First-principles data

Within PET-OMat-S (machine-learned potential), Hg2Mg2STe2Se [Amm2] is found to have a volume per atom of 31 Å3/atom. In the lab, unstrained CdTe (F-43m) shows a volume of 34.01 Å³/atom (diffraction). Within DFT (r2SCAN), wurtzite cadmium(II) telluride [P6_3mc] (under biaxial strain of +1.5% in the (11-20) plane) is found to have a volume per atom of 36 Å3/atom. Na2Mg2SbAs [P4/nmm] (superlattice with 2/2 periodicity) was studied in hybrid DFT (HSE06), where its heat of formation equals -0.7 eV/atom. Within DFT (LDA), CaZnAl [P-62m] is found to have a heat of formation of -0.3 eV/atom.